Calculated properties

Within BEEF-vdW, kesterite-type Cu2ZnSnS4 ((110) biaxial strain, ε = +2.4%) is found to have a cell volume per atom of 21.5 A^3/atom. In experiments on unstrained Cu2ZnSnS4 (I-4), the volume is 20.02 Å³/atom (293 K, diffraction).
Within PET-OMAD-S+D3(BJ) (machine-learned potential), ordered AlI0.5Br0.5 (space group #12) is found to have a cell volume per atom of 33.0 A^3/atom.
Within SevenNet-0 (machine-learned potential), MgIn2SiN4 (space group #121) is found to have a cell volume per atom of 13.4 A^3/atom.
Mg3S2Te (space group #71) was studied in r2SCAN, where its cell volume per atom equals 20.5 A^3/atom.
Within SevenNet-l3i5 (machine-learned potential), TiNb9 (space group #123) is found to have a cell volume per atom of 18.1 A^3/atom.
Within r2SCAN, CuPt2IrAl4 (space group #65) is found to have a cell volume per atom of 13.8 A^3/atom.
Ba2ZrBiO6 (space group P21/c) was studied in r2SCAN (remark: doubtful), where its cell volume per atom equals 15.8 A^3/atom.
InGeP (space group #186) ((11-20) biaxial strain, ε = -4.5%) was studied in PET-OMAD-S (machine-learned potential), where its cell volume per atom equals 20.4 A^3/atom.
Within r2SCAN, L12 TiPd3 ((111) biaxial strain, ε = -3%) is found to have a cell volume per atom of 14.2 A^3/atom. When unstrained TiPd3 (Pm-3m) is measured, the volume is 13.94 Å³/atom (diffraction).
Within PBEsol, AgCu2AlTe4 (space group #121) is found to have a cell volume per atom of 26.9 A^3/atom.
Within GAM, YCd2Al2 (space group I4/mmm) is found to have a cell volume per atom of 21.6 A^3/atom.
Within r2SCAN+rVV10, V4N (space group Pm-3m) (-0.5% biaxial strain in the (110) plane) is found to have a cell volume per atom of 11.9 A^3/atom.
AuCd4 (space group I4/m) was studied in BEEF-vdW, where its cell volume per atom equals 22.2 A^3/atom.
Within r2SCAN, Zr2Ta3Cr (space group R-3m) (+2.4% uniaxial strain along [1-100]) is found to have a cell volume per atom of 19.1 A^3/atom.
Within PBEsol, ordered Ga0.2Al0.8P0.8Sb0.2 (space group #160) is found to have a cell volume per atom of 22.0 A^3/atom.
Within MACE-MPA-0 (machine-learned potential), Hf11Ru (space group #71) is found to have a cell volume per atom of 21.5 A^3/atom.
VCrPt6 (space group #123) ((001) biaxial strain, ε = +1.5%) was studied in HSE06, where its cell volume per atom equals 15.1 A^3/atom.
Within MACE-MPA-0 (machine-learned potential), TiMo2Si3C6 (space group #156) is found to have a cell volume per atom of 11.7 A^3/atom.
Ti4Mn3Ru (space group #47) ((001) biaxial strain, ε = -0.8%) was studied in PET-OMat-S (machine-learned potential), where its cell volume per atom equals 13.6 A^3/atom.
Within PBEsol, Y2Co4Si3P (space group #99) (uniaxially strained by +1% along [110]) is found to have a cell volume per atom of 14.0 A^3/atom.
Cu2ZnSiSe4 (space group #31) ((010) biaxial strain, ε = -1%) was studied in HSE06, where its cell volume per atom equals 21.3 A^3/atom.
D022 Mn3Ga (space group #139) (under 4 GPa) was studied in PBEsol, where its cell volume per atom equals 11.5 A^3/atom.
Within r2SCAN, rutile MgF2 is found to have a cell volume per atom of 10.8 A^3/atom. Experimentally, MgF2 (P42/mnm) has a volume of 10.88 Å³/atom (diffraction).
SnCdTeSe (space group #123) (under 3 GPa) was studied in CHGNet 0.3.0 (machine-learned potential), where its cell volume per atom equals 27.1 A^3/atom.
Within PBEsol, Nb5B6 (space group Cmmm) is found to have a cell volume per atom of 10.6 A^3/atom.
TiSTe (space group #156) ((0001) biaxial strain, ε = +2.4%) was studied in rev-vdW-DF2, where its cell volume per atom equals 23.9 A^3/atom.
Within rev-vdW-DF2, PtS2O8 (space group #12) is found to have a cell volume per atom of 13.2 A^3/atom.
Within PBEsol, Mn2IrRh2PtAl2 (space group #115) (ordering with P-4m2 symmetry, 100% of pairs unlike) is found to have a cell volume per atom of 13.6 A^3/atom.
Ta3CoPd2Ge3 (space group #38) was studied in MACE-MPA-0 (machine-learned potential), where its cell volume per atom equals 15.3 A^3/atom.
Mg3Cu4In (space group I4/mmm) was studied in LDA, where its cell volume per atom equals 14.9 A^3/atom.
Cd2GeSiN4 (space group I-4) was studied in PBEsol, where its cell volume per atom equals 12.4 A^3/atom.
Ga7AsSb6 (space group #119) was studied in PET-OMAD-S (machine-learned potential), where its cell volume per atom equals 27.6 A^3/atom.